DFT results

Experiment gives CoCa2TeO6 (P21/c) an ordered moment of 2.37 μB (for Co, 2.2 K, neutron powder diffraction). When double perovskite CoCa$_{2}$TeO$_{6}$ is calculated with PBEsol, the Voigt–Reuss–Hill shear modulus is 54.11 GPa, the Young's modulus (Voigt–Reuss–Hill average) is 144.7 GPa, the largest local spin magnetic moment μ$_{spin}$ is 2.495 Bohr magnetons, the isotropic Poisson ratio (VRH) is 0.337, the longitudinal wave speed c$_{L}$ in a polycrystal is 6.517 km/s and the S-wave velocity of the polycrystalline material is 3.229 km/s.
We ran HSE06 on Zr$_{2}$MnIn$_{2}$S$_{6}$ (space group C2/m, #12) (remark: not the ground state) and found that its calculated largest spacing between adjacent energy levels near the Fermi level is 1.113 eV, its calculated energy separation between the highest filled and lowest empty states is 1.113 eV and its largest local spin magnetic moment μ$_{spin}$ is 4.548 Bohr magnetons.